PET-MAD-S 1.6+D3(BJ) (machine-learned potential) run on C5H4N2O3S2 (P-1), at 1.5 GPa (remark: doubtful: it relaxed to a cell whose proportions differ from the given one's by over 8%) finished: volume = 10.1 A^3/atom [experiment: C5H4N2O3S2 (P-1) at ambient pressure: volume 11.38 Å³/atom (293 K, diffraction)]
GGA-PBEsol run on Mg₂HfGeO₆ (R3, No. 146), R3 order with 46% unlike pairs finished: volume = 10.5 A^3/atom
LDA run on PdFeCo₆ (Cmmm, No. 65) finished: total magnetic moment per atom = 1.55 μB per atom
BLYP run on Cu₂CdGeS₃Se (Cm, No. 8) finished: me* = 0.09 m₀
r²SCAN run on palladium monotelluride (F4̄3m, No. 216) finished: bulk modulus K = 76 GPa
vdW-DF3-opt2 run on C₂₀H₂₈I₂O₄ (P2₁/c, No. 14) (remark: doubtful) finished: harmonic mean of the directional hole effective masses = 3.643 m₀
GGA-PBEsol run on barium aluminum niobate (Fm3̄m, No. 225), +1% biaxial strain in the (111) plane (remark: doubtful: the result may have an error that comes from the set-up or the analysis) finished: me* = 1.00 m₀
SevenNet-l3i5 (machine-learned potential) run on NbGaF₃ (Pm3̄m, No. 221) (remark: doubtful: the cell is unstable against strain in DFT) finished: elastic tensor component C11 = 137.3 GPa, elastic tensor component C12 = 50.40 GPa, elastic tensor component C44 = -5.15 GPa